{"compound": "Pt₃ZrSe₈", "space_group": "P2/m, monoclinic", "system": "at a pressure of 6 GPa", "method": "PBE", "density of states N(E) averaged over approximately EF ± 0.4 eV [states/eV per atom]": 0.293}
{"compound": "CuInO", "space_group": "Pma2, orthorhombic", "method": "rev-vdW-DF2", "density of states N(E) averaged over approximately EF ± 0.4 eV [states/eV per atom]": 0.174}
{"compound": "Al₃Ni₂Co", "space_group": "P4/mmm, tetragonal", "system": "+2% biaxial (001) strain at constant perpendicular cell length", "method": "r²SCAN", "density of states N(E) averaged over approximately EF ± 0.4 eV [states/eV per atom]": 0.417, "spin polarisation of the electronic states near the Fermi level [%]": 5.63, "highest spin moment of any atom [Bohr magnetons]": 0.774}
{"compound": "Sb", "space_group": "Im-3m, cubic", "method": "PBEsol", "density of states N(E) averaged over approximately EF ± 0.4 eV [states/eV per atom]": 0.606, "energy relative to the I41/amd phase [meV per atom]": 73.88}
{"compound": "WTi2VO8", "space_group": "C2/m", "system": "-0.5% biaxial strain in the (010) plane", "method": "PBE", "density of states N(E) averaged over approximately EF ± 0.4 eV [states/eV per atom]": 0.464, "spin polarisation of the electronic states near the Fermi level [%]": 50.63, "highest spin moment of any atom [Bohr magnetons]": 1.760, "strain energy per atom [meV per atom]": 0.708, "average in-plane normal stress (+ tensile, − compressive) [GPa]": -1.821}
{"compound": "NbMoReWS8", "space_group": "Pmm2", "method": "r2SCAN+rVV10", "density of states N(E) averaged over approximately EF ± 0.4 eV [states/eV per atom]": 0.333}
{"compound": "VTa₃Se₁₀", "space_group": "Cm, monoclinic", "system": "+1% (001) biaxial strain", "method": "PBE", "density of states N(E) averaged over approximately EF ± 0.4 eV [states/eV per atom]": 0.536, "strain energy per atom [meV per atom]": 1.236, "average in-plane normal stress (+ tensile, − compressive) [GPa]": 0.675}
{"compound": "CrN", "space_group": "I4/mmm", "system": "-3% biaxial strain in the (001) plane", "experiment": "unstrained CrN (orthorhombic antiferromagnetic, Pnma): ordered moment = 2.36 μB (for Cr, neutron diffraction)", "method": "PBEsol", "density of states N(E) averaged over approximately EF ± 0.4 eV [states/eV per atom]": 0.760, "highest spin moment of any atom [Bohr magnetons]": 1.967, "average in-plane normal stress (+ tensile, − compressive) [GPa]": -24.64}
{"compound": "NbRuPb₂O₆", "space_group": "P4/mbm, tetragonal", "method": "PBEsol", "density of states N(E) averaged over approximately EF ± 0.4 eV [states/eV per atom]": 0.333, "spin polarisation of the electronic states near the Fermi level [%]": -36.91, "highest spin moment of any atom [Bohr magnetons]": 0.648}
{"compound": "Pd₃Hf", "space_group": "R-3m, rhombohedral", "system": "in the HfNi₃ lattice", "method": "LDA", "density of states N(E) averaged over approximately EF ± 0.4 eV [states/eV per atom]": 0.182}
{"compound": "MoZrO₄", "space_group": "P2₁, monoclinic", "system": "+4.5% [001] uniaxial strain, lateral dimensions fixed", "method": "r2SCAN+rVV10", "density of states N(E) averaged over approximately EF ± 0.4 eV [states/eV per atom]": 0.377}
{"compound": "NiCo₂Ru₂Si₁₀", "space_group": "R3m, rhombohedral", "system": "+2% (0001) biaxial strain", "method": "r²SCAN", "density of states N(E) averaged over approximately EF ± 0.4 eV [states/eV per atom]": 0.349, "strain energy per atom [meV per atom]": 10.37, "average in-plane normal stress (+ tensile, − compressive) [GPa]": 5.684}
{"compound": "FeSb₂", "space_group": "Fmmm, orthorhombic", "method": "PBE", "remark": "not the ground state", "density of states N(E) averaged over approximately EF ± 0.4 eV [states/eV per atom]": 0.947, "highest spin moment of any atom [Bohr magnetons]": 2.227}
{"compound": "ordered TiGe₀.₅Si₁.₅", "space_group": "C222, orthorhombic", "method": "r²SCAN", "density of states N(E) averaged over approximately EF ± 0.4 eV [states/eV per atom]": 0.340}
{"compound": "Ru₉MoNb₂", "space_group": "P4/mmm, tetragonal", "system": "-1.5% (110) biaxial strain", "method": "PBE", "density of states N(E) averaged over approximately EF ± 0.4 eV [states/eV per atom]": 1.034, "strain energy per atom [meV per atom]": 12.40, "average in-plane normal stress (+ tensile, − compressive) [GPa]": -9.036}
{"compound": "WMoGe2Si2", "space_group": "Cm", "method": "PBE", "density of states N(E) averaged over approximately EF ± 0.4 eV [states/eV per atom]": 0.181}
{"compound": "NiAs-type CrSb", "space_group": "P6₃/mmc, hexagonal", "system": "spins antiparallel between neighbouring (10-10) planes", "experiment": "CrSb (P63/mmc): ordered moment = 2.7 μB (for Cr, 298 K, neutron diffraction)", "method": "SCAN", "density of states N(E) averaged over approximately EF ± 0.4 eV [states/eV per atom]": 0.436, "highest spin moment of any atom [Bohr magnetons]": 3.272}
{"compound": "Zr3NbTi4Si8", "space_group": "Pmm2", "system": "-0.8% biaxial strain in the (001) plane", "method": "PBEsol", "density of states N(E) averaged over approximately EF ± 0.4 eV [states/eV per atom]": 0.581}
{"compound": "Ni₃Co₂Si₁₀", "space_group": "Immm, orthorhombic", "system": "+2% (001) biaxial strain", "method": "PBEsol", "density of states N(E) averaged over approximately EF ± 0.4 eV [states/eV per atom]": 0.197, "strain energy per atom [meV per atom]": 10.02, "average in-plane normal stress (+ tensile, − compressive) [GPa]": 6.059}
{"compound": "MoW₃GeSi₇", "space_group": "I4mm, tetragonal", "method": "PBEsol", "density of states N(E) averaged over approximately EF ± 0.4 eV [states/eV per atom]": 0.140}
{"compound": "Hf3CN2", "space_group": "C2/m", "method": "r²SCAN", "density of states N(E) averaged over approximately EF ± 0.4 eV [states/eV per atom]": 0.235, "energy difference ΔE with respect to the C2/m arrangement having 44% dissimilar-atom pairs [meV per atom]": -5.380}
{"compound": "WTi3Se5Te3", "space_group": "P3m1", "system": "at 1 GPa", "method": "PBE", "density of states N(E) averaged over approximately EF ± 0.4 eV [states/eV per atom]": 0.529}
{"compound": "Mn2Fe2Co10NiPd", "space_group": "I4/mmm", "system": "+2% biaxial strain in the (001) plane", "method": "PBEsol", "density of states N(E) averaged over approximately EF ± 0.4 eV [states/eV per atom]": 1.371, "spin polarisation of the electronic states near the Fermi level [%]": -7.25, "highest spin moment of any atom [Bohr magnetons]": 2.703, "strain energy per atom [meV per atom]": 6.702, "average in-plane normal stress (+ tensile, − compressive) [GPa]": 4.774}
{"compound": "Ru₂Sc", "space_group": "P6₃/mmc, hexagonal", "system": "+2.25% biaxial (10-10) strain at constant perpendicular cell length", "method": "r²SCAN", "density of states N(E) averaged over approximately EF ± 0.4 eV [states/eV per atom]": 0.997, "strain energy per atom [meV per atom]": 20.17, "average in-plane normal stress (+ tensile, − compressive) [GPa]": 8.744}
{"compound": "Mo₅HfCN₅", "space_group": "P3m1, trigonal", "system": "-2.25% (0001) biaxial strain", "method": "PBEsol", "density of states N(E) averaged over approximately EF ± 0.4 eV [states/eV per atom]": 0.398}
{"compound": "Zr2CN", "space_group": "P3m1", "method": "PW91", "density of states N(E) averaged over approximately EF ± 0.4 eV [states/eV per atom]": 0.243}
{"compound": "ReMoS₂Te₂", "space_group": "Pm, monoclinic", "system": "at a pressure of 4 GPa", "method": "PBE+D3(BJ)", "remark": "doubtful: the average over energy may be far from the value at the Fermi level itself, and can even change the other way", "density of states N(E) averaged over approximately EF ± 0.4 eV [states/eV per atom]": 0.230}
{"compound": "SnTiSe₄", "space_group": "Pmc2₁, orthorhombic", "method": "r²SCAN", "density of states N(E) averaged over approximately EF ± 0.4 eV [states/eV per atom]": 0.299}
{"compound": "Re2Mo2S3Te5", "space_group": "Pm", "method": "LDA", "density of states N(E) averaged over approximately EF ± 0.4 eV [states/eV per atom]": 0.202}
{"compound": "Ru₇B₃", "space_group": "P6₃mc, hexagonal", "system": "+2% (10-10) biaxial strain", "method": "LDA", "density of states N(E) averaged over approximately EF ± 0.4 eV [states/eV per atom]": 0.907}
{"compound": "HfVS4", "space_group": "P-6m2", "system": "no spin", "method": "LDA", "density of states N(E) averaged over approximately EF ± 0.4 eV [states/eV per atom]": 0.535}
{"compound": "Pb₉SnSi₆", "space_group": "P3m1, trigonal", "method": "MS2", "density of states N(E) averaged over approximately EF ± 0.4 eV [states/eV per atom]": 0.329}